| Compound | Symmetry | Method | Remark | Result | observed |
|---|---|---|---|---|---|
| SrZnF$_{4}$ | P4/mmm | DFT-PBEsol | doubtful | m$_{h}$* (harmonic average over directions) 1.810 m0 | - |
| Al2PAs | R3m | PBE+D3(BJ) | - | lowest zone-center optical phonon frequency (negative if imaginary) 86.02 cm-1 | - |
| Ta$_{2}$O$_{5}$ | Pmmn | optB88-vdW | - | calculated minimum direct energy gap 2.777 eV | Ta2O5 (Amm2): band gap 4.0 eV (powder, diffuse reflectance) |
| Pb$_{2}$Si | Imm2 | DFT-PBE | - | volume per atom 35 Å^3/atom | - |